Within rev-vdW-DF2, PtCu (Cmmm) is found to have a density of states within about 0.2 eV of the Fermi level of 0.431 states/eV per atom and a mean Fermi velocity of 7.547 10⁵ m/s. RuPdNi₂Ge₄ (No. 6) was studied in PBEsol, where its volume equals 14 Å³ per atom. NbWRu₂O₈ (No. 10) (under biaxial strain of +1.6% in the (100) plane) was studied in PBEsol, where its density of states within about 0.4 eV of the Fermi level equals 0.615 states/eV per atom. CuAu-ordered GaAs₀.₅P₀.₅ (No. 115) was studied in PBE (remark: doubtful), where its mean electronic relative permittivity equals 12.87 and its long-wavelength refractive index (mean over directions) equals 3.588. ordered Ge₀.₆Si₀.₄ (No. 160) was studied in r2SCAN (remark: doubtful: it includes the strain energy of another functional's geometry), where its energy of formation equals 0.0 eV per atom. Within PBE, ordered TiGe₀.₂₅Si₁.₇₅ (No. 5) (sheared by +1.2% between the [001] and [010] axes) is found to have a density of states within about 0.4 eV of the Fermi level of 0.369 states/eV per atom, an energy relative to the unstrained cell of 0.415 meV/atom and a shear stress of 0.805 GPa. Within PET-OMat-S (machine-learned potential), NaLiW2O4 (C2/m) (+3% uniaxial strain along [010]) is found to have a volume of 11 Å³ per atom. InBi (No. 129) (under biaxial strain of +1.5% in the (001) plane) was studied in PET-OMAD-S (machine-learned potential), where its volume equals 29 Å³ per atom. Measurements on unstrained InBi (P4/nmm) find a volume of 29.88 Å³/atom (diffraction). t-ZrO₂ (under biaxial strain of +1.5% in the (001) plane) was studied in PET-MAD-S 1.6 (machine-learned potential), where its energy relative to the unstrained cell equals 8.629 meV/atom and its mean in-plane stress, positive in tension equals 7.985 GPa. Within MACE-MPA-0 (machine-learned potential), LaYAl₂O₆ (No. 44) (remark: without LO-TO splitting) is found to have a top optical phonon of 725 cm⁻¹. Within r2SCAN+rVV10, h-BN (P63/mmc) is found to have a calculated smallest direct gap of 4.127 eV. In experiments on BN (hexagonal (layered), P63/mmc), the smallest direct gap is 6.42 eV (film, 300 K, photocurrent excitation spectroscopy). Within LDA, KScHf2O6 (P4/mmm) (remark: doubtful: it includes the strain energy of another functional's geometry) is found to have an energy of formation of -3.2 eV per atom. Within PBE+D3(BJ), BaI2 (P-62m) is found to have a volume of 41 Å³ per atom. Experimentally, BaI2 (Pnma) has a volume of 42.18 Å³/atom (diffraction). β-Mg₂P₂O₇ (No. 12) (under biaxial strain of -1.6% in the (001) plane) was studied in PBEsol, where its mean electron mass equals 0.46 electron masses. Mg₂CdZnO₄ (No. 99) was studied in MACE-MPA-0 (machine-learned potential), where its lowest optical phonon at the zone centre (negative if imaginary) equals 81.08 cm⁻¹. Within revTPSS, CaCu5-type LaCu₅ (No. 191) is found to have a density of states within about 0.2 eV of the Fermi level of 0.676 states/eV per atom. PdAg4Cd2Zn (R-3m) was studied in MACE-MPA-0 (machine-learned potential), where its elastic constant C11 equals 124.8 GPa, its elastic constant C12 equals 75.67 GPa, its elastic constant C13 equals 50.40 GPa, its elastic constant C33 equals 149.0 GPa and its elastic constant C44 equals 15.27 GPa. 4H-SiC (P63mc) (started as P63mc (form 1)) was studied in GFN1-xTB (tight binding), where its calculated smallest direct gap equals 3.118 eV. Experiment gives SiC (3C, F-43m) a smallest direct gap of 6.0 eV (298 K). Within HSE06@PBE, K₂SrH₂Cl₂ (No. 123) (external pressure of 4 GPa) is found to have a calculated band gap of 3.7 eV. Y₂TaNbO₈ (No. 3) (external pressure of 8 GPa) was studied in r2SCAN, where its longest distance from Nb to its first shell of neighbours equals 1.955 Å and its change in volume equals -4.505 %. ordered Hg₀.₅Zn₀.₅S (No. 8) was studied in Stillinger-Weber (force field), where its lowest optical phonon at the zone centre (negative if imaginary) equals 55.10 cm⁻¹. RbC8 (P6/mmm) (+1% biaxial strain in the (0001) plane) was studied in r2SCAN+D4, where its density of states within about 0.2 eV of the Fermi level equals 0.226 states/eV per atom. CsMn₂P₂ (No. 139) (ferromagnetic (100) planes stacked antiferromagnetically) was studied in PBEsol, where its density equals 4.843 g/cm³ and its mean distance to the nearest neighbour equals 2.533 Å. Pb₂ZrTiO₆ (No. 99) was studied in PBE, where its calculated smallest direct gap equals 2.921 eV. Within vdW-DF-cx, Co4N (Pm-3m) (spins ferromagnetic) is found to have a net moment of 1.2 μB per atom. ZnN₄H₈Br₂ (No. 12) (under biaxial strain of +2% in the (001) plane) was studied in LDA (remark: doubtful), where its hole mass (harmonic mean over directions) equals 1.367 m_e. TiNbCN (No. 123) was studied in LAK, where its density of states within about 0.2 eV of the Fermi level equals 0.391 states/eV per atom and its mean Fermi velocity equals 7.152 10⁵ m/s. Within r2SCAN+rVV10, hexagonal Pd₂Ge (No. 189) is found to have a density of states within about 0.2 eV of the Fermi level of 0.229 states/eV per atom. Within PBEsol, K₃TaNb₂O₉ (No. 8) (under biaxial strain of +2% in the (001) plane) is found to have an energy relative to the unstrained cell of 5.110 meV/atom and a mean in-plane stress, positive in tension of 3.436 GPa. CaCuP (No. 194) (under biaxial strain of -1.5% in the (0001) plane) was studied in r2SCAN, where its energy relative to the unstrained cell equals 6.040 meV/atom and its mean in-plane stress, positive in tension equals -3.410 GPa. AlB2-type TaB2 (P6/mmm) was studied in PBEsol, where its density of states within about 0.2 eV of the Fermi level equals 0.326 states/eV per atom and its mean Fermi velocity equals 8.862 10⁵ m/s. Within r2SCAN, anatase-type SnO₂ is found to have a calculated band gap of 2.5 eV. In experiments on SnO2 (rutile, P42/mnm), the band gap is 3.7 eV.